{"formula": "FePt2Ag", "sg": "No. 123", "xc": "PBEsol", "density of states N(E) averaged over approximately EF ± 0.2 eV [states/eV per atom]": 0.663, "average band velocity magnitude at EF [10⁵ m/s]": 5.111, "spin polarization ratio near the Fermi energy [%]": -33.03, "maximum local spin moment [μ_B]": 2.909, "magneto-crystalline anisotropy energy per atom (positive values indicate an easy axis) [meV atom⁻¹]": 0.962, "MAE per unit volume (positive for easy-axis anisotropy) [MJ/m³]": 10.59}
{"formula": "PdAuSn6", "sg": "R-3", "xc": "BLYP", "density of states N(E) averaged over approximately EF ± 0.2 eV [states/eV per atom]": 0.448}
{"formula": "V2SnS4Se2", "sg": "No. 156", "xc": "rev-vdW-DF2", "density of states N(E) averaged over approximately EF ± 0.2 eV [states/eV per atom]": 0.700, "spin polarization ratio near the Fermi energy [%]": -27.57, "maximum local spin moment [μ_B]": 0.685}
{"formula": "Ni5GaP", "sg": "P4/mmm", "case": "+2% biaxial strain in the (100) plane", "xc": "PBEsol", "density of states N(E) averaged over approximately EF ± 0.2 eV [states/eV per atom]": 0.196, "elastic strain energy [meV atom⁻¹]": 7.966, "mean biaxial stress (tension positive) [GPa]": 5.529}
{"formula": "RuCoCuAl", "sg": "No. 99", "case": "+3% shear strain between [001] and [110]", "xc": "PBEsol+SOC", "density of states N(E) averaged over approximately EF ± 0.2 eV [states/eV per atom]": 1.179, "maximum local spin moment [μ_B]": 1.019, "maximum absolute site-resolved orbital moment m_orb [μ_B]": 0.066}
{"formula": "ZrWS4", "sg": "No. 10", "xc": "PBEsol", "density of states N(E) averaged over approximately EF ± 0.2 eV [states/eV per atom]": 0.548}
{"formula": "Y2NiAl4Ge2", "sg": "No. 139", "xc": "LDA", "remark": "doubtful", "density of states N(E) averaged over approximately EF ± 0.2 eV [states/eV per atom]": 0.364}
{"formula": "BaYMn4P4", "sg": "No. 123", "case": "at 3 GPa", "xc": "r2SCAN", "density of states N(E) averaged over approximately EF ± 0.2 eV [states/eV per atom]": 0.377, "spin polarization ratio near the Fermi energy [%]": -9.01, "G_Hill [GPa]": 71.59, "Hill-averaged Young's modulus [GPa]": 178.6, "c11 [GPa]": 217.4, "c12 [GPa]": 112.7}
{"formula": "HfS", "sg": "No. 194", "xc": "r2SCAN", "density of states N(E) averaged over approximately EF ± 0.2 eV [states/eV per atom]": 0.281, "average band velocity magnitude at EF [10⁵ m/s]": 5.261, "G_Hill [GPa]": 98.03, "Hill-averaged Young's modulus [GPa]": 243.7, "c11 [GPa]": 241.9, "c12 [GPa]": 124.9}
{"formula": "MgRuIn", "sg": "Amm2", "case": "-1.2% biaxial strain in the (001) plane", "xc": "r2SCAN+D3(BJ)", "remark": "doubtful: the average over energy may be far from the value at the Fermi level itself, and can even change the other way", "density of states N(E) averaged over approximately EF ± 0.2 eV [states/eV per atom]": 0.360}
{"formula": "Ti2ZrRuN4", "sg": "P-6m2", "case": "on the lattice of Ti2MoRuN4", "xc": "WC", "density of states N(E) averaged over approximately EF ± 0.2 eV [states/eV per atom]": 0.568}
{"formula": "NbSnO4", "sg": "No. 65", "xc": "HSE06", "density of states N(E) averaged over approximately EF ± 0.2 eV [states/eV per atom]": 0.087}
{"formula": "V2GaO6", "sg": "No. 12", "xc": "optPBE-vdW", "density of states N(E) averaged over approximately EF ± 0.2 eV [states/eV per atom]": 0.411, "spin polarization ratio near the Fermi energy [%]": 91.78, "maximum local spin moment [μ_B]": 0.499}
{"formula": "MoTiSe4", "sg": "C2/m", "case": "on the lattice of HfTiSe4", "xc": "rev-vdW-DF2", "density of states N(E) averaged over approximately EF ± 0.2 eV [states/eV per atom]": 0.758, "spin polarization ratio near the Fermi energy [%]": 0.05, "maximum local spin moment [μ_B]": 0.582}
{"formula": "Ca2LaPt2PdCd3", "sg": "Amm2", "xc": "vdW-DF-cx", "density of states N(E) averaged over approximately EF ± 0.2 eV [states/eV per atom]": 0.487}
{"formula": "Pt2Al3", "sg": "No. 194", "xc": "LAK", "density of states N(E) averaged over approximately EF ± 0.2 eV [states/eV per atom]": 0.397}
{"formula": "cubic perovskite SrNbO3", "case": "+2% biaxial strain in the (001) plane, other dimensions held", "xc": "TPSS", "density of states N(E) averaged over approximately EF ± 0.2 eV [states/eV per atom]": 0.256}
{"formula": "CaLaNi2Pb2", "sg": "No. 164", "xc": "r2SCAN", "density of states N(E) averaged over approximately EF ± 0.2 eV [states/eV per atom]": 0.779}
{"formula": "rock salt ZnS", "sg": "No. 225", "case": "-2.4% biaxial strain in the (001) plane, other dimensions held", "xc": "r2SCAN", "density of states N(E) averaged over approximately EF ± 0.2 eV [states/eV per atom]": 0.079, "elastic strain energy [meV atom⁻¹]": 14.58, "mean biaxial stress (tension positive) [GPa]": -6.332}
{"formula": "Fe6Co", "sg": "No. 166", "case": "at 1.5 GPa", "xc": "HSEsol", "density of states N(E) averaged over approximately EF ± 0.2 eV [states/eV per atom]": 0.435, "spin polarization ratio near the Fermi energy [%]": -57.12, "maximum local spin moment [μ_B]": 2.994}
{"formula": "BaAu2Si", "sg": "R3m", "xc": "r2SCAN+rVV10", "density of states N(E) averaged over approximately EF ± 0.2 eV [states/eV per atom]": 0.489, "average band velocity magnitude at EF [10⁵ m/s]": 5.661}
{"formula": "Pt3TeSe3S2", "sg": "No. 8", "xc": "HSE06", "density of states N(E) averaged over approximately EF ± 0.2 eV [states/eV per atom]": 0.090}
{"formula": "V4Mo3Ru2", "sg": "No. 164", "xc": "PBEsol", "density of states N(E) averaged over approximately EF ± 0.2 eV [states/eV per atom]": 0.706}
{"formula": "PdTe2", "sg": "No. 164", "xc": "PBEsol", "density of states N(E) averaged over approximately EF ± 0.2 eV [states/eV per atom]": 0.496, "average band velocity magnitude at EF [10⁵ m/s]": 6.366}
{"formula": "WCo3", "sg": "P4/mmm", "xc": "LDA", "density of states N(E) averaged over approximately EF ± 0.2 eV [states/eV per atom]": 1.105, "spin polarization ratio near the Fermi energy [%]": -34.37, "maximum local spin moment [μ_B]": 1.594}
{"formula": "Ca2LaInSi", "sg": "No. 107", "case": "-1.5% biaxial strain in the (001) plane, other dimensions held", "xc": "PBEsol", "density of states N(E) averaged over approximately EF ± 0.2 eV [states/eV per atom]": 0.993, "elastic strain energy [meV atom⁻¹]": 4.034, "mean biaxial stress (tension positive) [GPa]": -1.521}
{"formula": "Zr3GaC", "sg": "Pm-3m", "xc": "PBEsol", "density of states N(E) averaged over approximately EF ± 0.2 eV [states/eV per atom]": 0.463, "G_Hill [GPa]": 82.18, "Hill-averaged Young's modulus [GPa]": 207.6, "c11 [GPa]": 302.2, "c12 [GPa]": 67.71, "c44 [GPa]": 64.56}
{"formula": "Ba4Se3", "sg": "No. 166", "xc": "optB86b-vdW", "density of states N(E) averaged over approximately EF ± 0.2 eV [states/eV per atom]": 0.520}
{"formula": "NaHg", "sg": "No. 221", "xc": "PBEsol", "density of states N(E) averaged over approximately EF ± 0.2 eV [states/eV per atom]": 0.407, "average band velocity magnitude at EF [10⁵ m/s]": 10.70, "ΔE (vs. Cmcm phase) [meV atom⁻¹]": 17.48}
{"formula": "Fe3Sn", "sg": "No. 194", "case": "+1% biaxial strain in the (10-10) plane", "xc": "BLYP", "density of states N(E) averaged over approximately EF ± 0.2 eV [states/eV per atom]": 0.642, "spin polarization ratio near the Fermi energy [%]": -10.58, "maximum local spin moment [μ_B]": 2.209, "measured": "unstrained Fe3Sn (P63/mmc): ordered moment = 2.27 μB (single crystal, for Fe, 2 K, SQUID saturation magnetisation per Fe)"}
{"formula": "NbMoNi2Co4", "sg": "No. 65", "case": "on the lattice of NbMoIr2Co4", "xc": "r2SCAN", "density of states N(E) averaged over approximately EF ± 0.2 eV [states/eV per atom]": 0.874, "spin polarization ratio near the Fermi energy [%]": 18.27, "maximum local spin moment [μ_B]": 0.817}
{"formula": "PtAg3", "sg": "No. 221", "xc": "WC", "remark": "doubtful: the k-mesh, or the interpolation on it, may be too coarse", "density of states N(E) averaged over approximately EF ± 0.2 eV [states/eV per atom]": 0.293, "average band velocity magnitude at EF [10⁵ m/s]": 8.276}